Calculations on tetraphosphorus triselenide (R-3m) with r²SCAN+D3(BJ) yield an enthalpy of formation of 0.10 eV/atom.

Calculations on Ag5In4 (I4/mmm) with DFT-r2SCAN yield an electronic DOS in a window of about ±0.2 eV centered on the Fermi energy of 0.330 states/eV per atom.

With DFT-r2SCAN, we obtain for Ca2TaCo4Si3 (P-4m2) (on the lattice of Ca2TaIr4Si3) an electronic DOS in a window of about ±0.2 eV centered on the Fermi energy of 0.737 states/eV per atom, a VRH shear modulus G of 42.13 GPa, a Young's modulus (Voigt–Reuss–Hill average) of 101.1 GPa, a second-order elastic constant C11 of 130.5 GPa, a second-order elastic constant C12 of 51.47 GPa and a second-order elastic constant C13 of 34.69 GPa.

With r²SCAN+D4, we obtain for C20F18 (C2) a calculated smallest direct gap of 3.555 eV.

Calculations on CaTaNO2 (P4/mmm) with DFT-PBEsol yield a compression modulus of 213 GPa.

With PET-OMat-S (machine-learned potential), we obtain for PbSn2ZnS4 (P2/m) an enthalpy of formation of -0.40 eV/atom.

Calculations on Sc2Fe9Ga (P4/mmm) with DFT (LDA) (remark: doubtful: it includes the strain energy of another functional's geometry) yield an enthalpy of formation of 0.02 eV/atom.

Calculations on YCoIn (C2/m) with DFT-PBEsol yield a cell volume per atom of 20.0 Å³ per atom.

With DFT-r2SCAN, we obtain for MgLa2CoC (P4/mmm) (at 6 GPa) an a-axis length of 5.327 Å, a lattice constant c of 3.601 Å, a theoretical density of 6.062 g/cm3, a mean distance to the closest neighbouring atom of 2.429 Å, a minimum distance from Mg to its nearest neighbors of 3.215 Å and a longest Mg bond length in the first coordination shell of 4.175 Å.

With LAK, we obtain for silver chromium thiophosphate (P2/c) (remark: not the ground state) a calculated VBM–CBM gap of 1.34 eV. In the lab, it shows an optical gap of 1.32 eV (300 K, absorption onset from transmission and reflection).

Calculations on cytosine monohydrate (C4H7N3O2) (P21/c) with rMS-RPBEl (remark: doubtful: it includes the strain energy of another functional's geometry) yield an enthalpy of formation of -0.14 eV/atom.

Calculations on Ru3GaGe2 (P6/mmm) (P6/mmm order with 30% unlike pairs) with PET-OMAD-S (machine-learned potential) (remark: doubtful: a label or description may not fit the structure that was computed) yield a total energy with respect to the P6/mmm configuration with 60% unlike-atom pairs of 73.25 meV atom⁻¹.

With SevenNet-l3i5 (machine-learned potential), we obtain for cuprous hexafluoroantimonate (P3m1) (remark: doubtful: it includes the strain energy of another functional's geometry) an enthalpy of formation of -2.01 eV/atom.

With GW (G0W0 from PBE), we obtain for NaBiS2 (R-3m) (started as R-3m) a calculated VBM–CBM gap of 2.14 eV. Measurements on NaBiS2 (alloy, Fm-3m) find a band gap of 1.4 eV (nanostructure, optical absorption).

Calculations on HfGa2-type TiAl2 (+2% biaxial strain in the (001) plane) with DFT-r2SCAN yield a cell volume per atom of 16.1 Å³ per atom. In experiments on unstrained TiAl2 (Cmmm), the volume is 16.09 Å³/atom (diffraction).

Calculations on C18H15ClF3NO (P1) with TASK (remark: doubtful) yield a hole eff. mass (directional harmonic avg.) of 6.054 mₑ.

With SCAN, we obtain for BaNa2SiS3Se (P1) (remark: doubtful: it includes the strain energy of another functional's geometry) an enthalpy of formation of -1.51 eV/atom.

Calculations on Y3PbC (Pm-3m) with DFT (LDA) yield a calculated VBM–CBM gap of 0.00 eV.

With DFT (LDA), we obtain for CaReF6 (R-3) (-2.4% uniaxial strain along [0001]) a maximum local spin moment of 2.157 μ_B.

Calculations on EuCo4P3 (P4/mmm) with DFT-r2SCAN yield a calculated VBM–CBM gap of 0.00 eV.

With MS0, we obtain for lithium orthophosphate (P-43m) a strong-absorption onset (α = 10 μm⁻¹) of 7.821 eV, a reflectance at 589 nm of 5.183 %, a n(589 nm) of 1.590, an extinction coefficient κ (λ = 589 nm) of 0.000, a n(193 nm) of 1.758 and an extinction coefficient κ (λ = 193 nm) of 0.000. In experiments on Li3PO4 (lithiophosphate, Pmn21), the refractive index is 1.567 (at 589 nm, greatest principal value).

With EAM (force field), we obtain for Pd2Co3Ni2 (R3m) (-3% biaxial strain in the (11-20) plane) a cell volume per atom of 12.0 Å³ per atom.

With SevenNet-0 (machine-learned potential), we obtain for Sr2HfBiO6 (P-1) a cell volume per atom of 15.1 Å³ per atom.

Calculations on CaRuCuSi2 (F222) (F222 order) with MACE-MPA-0 (machine-learned potential) yield a compression modulus of 101 GPa.

Calculations on CrFe4Rh (F-43m) with DFT-r2SCAN (remark: doubtful) yield an enthalpy of formation of 0.20 eV/atom.

With WC, we obtain for cubic perovskite monostrontium ruthenate an electronic DOS in a window of about ±0.2 eV centered on the Fermi energy of 0.541 states/eV per atom, a spin polarization near the Fermi level of 6.34 % and a maximum local spin moment of 1.017 μ_B. Experiment gives SrRuO3 (perovskite, Pnma) an ordered moment of 1.4 μB (for Ru, neutron diffraction).

With HSE06+D3(BJ), we obtain for C18H12As4 (P-1) (remark: doubtful: the cells may differ in a second way, such as a distortion that only some of them made, so their differences needn't come from the stated change) a calculated smallest direct gap of 1.815 eV and a hole eff. mass (directional harmonic avg.) of 0.855 mₑ.

With WC, we obtain for CaAgBi2 (P4/nmm) an electronic DOS in a window of about ±0.2 eV centered on the Fermi energy of 0.483 states/eV per atom.

Calculations on BaPd3O4 (Cmmm) with DFT-PBEsol yield an enthalpy of formation of -0.91 eV/atom.

Calculations on ordered Ta0.5Nb0.5CoSi2 (P-4m2) with LAK yield an electronic DOS in a window of about ±0.2 eV centered on the Fermi energy of 0.711 states/eV per atom.

Calculations on Co4AsP3Se4 (Cm) with DFT-PBEsol yield a cell volume per atom of 14.8 Å³ per atom.

Calculations on ordered MgNi5As1.5P0.5 (C2) (+3% biaxial strain in the (010) plane) with HSEsol yield a calculated VBM–CBM gap of 0.00 eV.